Computed values

Task: estimate the DFT-r2SCAN result for MgGeO2 in P3m1 (remark: doubtful).
Answer: hole mass (harmonic mean over directions) 4.133 m_e

Task: estimate the PET-OMat-S (machine-learned potential) result for HfWO4 in I-4m2, #119 (remark: doubtful: it relaxed to a cell whose proportions differ from the given one's by over 8%; without LO-TO splitting).
Answer: highest zone-center phonon 597 cm-1

Task: estimate the DFT-PBEsol result for HfZr2GeO8 in I-4, #82.
Answer: volume 10.8 Å³/atom

Task: estimate the DFT-PBE result for KCuO in F-43m, #216.
Answer: formation energy -0.12 eV/atom

Q: What does DFT-HSE06 give for GeSiN2O in Cm (-0.75% biaxial strain in the (100) plane)?
A: The calculated smallest direct gap is 5.679 eV.

Q: What does rVV10 give for TiCrO2Br2 in Pmm2, #25?
A: The magnetic moment is 0.67 μB/atom.

Task: estimate the DFT-PBE result for Fe7Al2Ga2 in P-6m2, #187.
Answer: volume 13.0 Å³/atom

Task: estimate the DFT-HSE06 result for Mn3TlTe3 in P63/m, #176.
Answer: largest spin moment on one atom 1.677 μB

Q: What does DFT-PBE give for TiRuIr2O8 in Pmmm (+2% biaxial strain in the (001) plane, other dimensions held)?
A: The mean distance to the nearest neighbour is 2.003 Å, the shortest distance from Ru to its first shell of neighbours is 2.007 Å and the longest distance from Ru to its first shell of neighbours is 2.013 Å.

Experiment gives CdGeP2 (I-42d) a band gap of 1.8 eV (0 K).
Task: estimate the HSE06@PBE result for chalcopyrite cadmium germanium phosphide.
Answer: calculated band gap 1.62 eV

When La2O3 (P-3m1) is measured, the highest zone-centre phonon is 408 cm⁻¹ (single crystal, Raman spectroscopy).
Task: estimate the MACE-MPA-0+D3(BJ) (machine-learned potential) result for hexagonal La2O3 in P-3m1 (remark: without LO-TO splitting).
Answer: highest zone-center phonon 419 cm-1

Q: What does WC give for MnZn in Pm-3m?
A: The magnetic moment is 1.39 μB/atom.

Q: What does DFT-PBE give for HT-clinoenstatite magnesium metasilicate ((010) in-plane biaxial strain of -1%)?
A: The longest distance from O to its first shell of neighbours is 1.692 Å and the strain normal to the (010) plane is 0.757 %.

Task: estimate the mBJ result for Zr3Ge3N8 in R3 (on the lattice of Zr3Si3N8).
Answer: calculated smallest direct gap 3.352 eV

Q: What does DFT-PBEsol give for La2O2Se in P-3m1 (-3% biaxial strain in the (0001) plane)?
A: The lowest optical phonon at the zone centre (negative if imaginary) is 105.9 cm⁻¹.

Task: estimate the HSEsol result for a sheet of vanadium diselenide.
Answer: magnetic moment 0.33 μB/atom

Q: What does DFT (LDA) give for RbMgScN2 in P-4m2?
A: The lowest optical phonon at the zone centre (negative if imaginary) is 51.31 cm⁻¹, the mean electronic relative permittivity is 4.790, the long-wavelength refractive index (mean over directions) is 2.189 and the birefringence (extraordinary less ordinary index) is -0.332.

Task: estimate the DFT-PBEsol result for BAl2P2As in Imm2, #44.
Answer: volume 18.1 Å³/atom

Q: What does EAM (force field) give for Co2Ni3Cu2 in Cm, #8 (uniaxial [001] strain of +0.8%)?
A: The energy relative to the unstrained cell is 0.303 meV/atom and the uniaxial stress, positive in tension is 1.057 GPa.

Q: What does DFT-PBEsol give for Fe2CoPt3Ni2 in Pmm2, #25 ((001) in-plane biaxial strain of +1.5%)?
A: The calculated band gap is 0.00 eV.

Task: estimate the DFT-PBE result for CuZr in Cm.
Answer: formation energy -0.14 eV/atom

As measured, SiC (3C, F-43m) has a smallest direct gap of 6.0 eV (298 K).
Task: estimate the GW (G₀W₀@PBE) result for 2H-silicon carbide.
Answer: calculated smallest direct gap 4.999 eV

Q: What does DFT-PBEsol give for In3GaN4 in C2/m, #12 ((001) in-plane biaxial strain of +0.8%)?
A: The longest distance from Ga to its first shell of neighbours is 2.311 Å and the strain normal to the (001) plane is -0.559 %.

As measured, unstrained HfZrSi2O8 (alloy, I41/amd) has a highest zone-centre phonon of 1014 cm⁻¹ (Raman spectroscopy).
Task: estimate the PET-OMAD-S (machine-learned potential) result for HfZrSi2O8 in C222, #21 (uniaxial [100] strain of +1%) (remark: without LO-TO splitting).
Answer: highest zone-center phonon 883 cm-1

Task: estimate the DFT-PBEsol result for Fe3Co3PtNi5 in Pm, #6.
Answer: formation energy -0.08 eV/atom

Task: estimate the DFT (LDA) result for ScBN2 in P3m1.
Answer: calculated band gap 1.96 eV

Task: estimate the PET-OMAD-S (machine-learned potential) result for TaNbVC2 in R3m, #160 (uniaxial [0001] strain of +0.75%).
Answer: volume 11.8 Å³/atom

Task: estimate the PET-MAD-S 1.6 (machine-learned potential) result for SrAl4 in I4/mmm (+1.6% biaxial strain in the (100) plane).
Answer: lowest optical phonon at the zone centre (negative if imaginary) 85.55 cm⁻¹

Task: estimate the DFT-r2SCAN result for CoNiC2 in P4/mmm, #123.
Answer: density of states within about 0.2 eV of the Fermi level 0.491 states/eV per atom, mean Fermi velocity 5.429 10⁵ m/s, spin polarisation near the Fermi level -12.00 % and largest spin moment on one atom 0.953 μB

Task: estimate the PET-MAD-S 1.6 (machine-learned potential) result for NaCsGeF6 in F-43m, #216.
Answer: volume 16.9 Å³/atom

Q: What does DFT-PBEsol give for KNaF2 in R-3m (+4.5% shear strain between [11-20] and [0001])?
A: The mean distance to the nearest neighbour is 2.391 Å, the shortest distance from F to its first shell of neighbours is 2.336 Å and the longest distance from F to its first shell of neighbours is 2.634 Å.

Q: What does DFT-PBEsol give for SrZnSeTe in R3m, #160?
A: The density is 5.619 g/cm³, the mean distance to the nearest neighbour is 2.865 Å, the lattice constant a is 4.222 Å, the lattice constant c is 20.65 Å and the mean distance from the Sr site to its 6 nearest neighbours is 3.164 Å.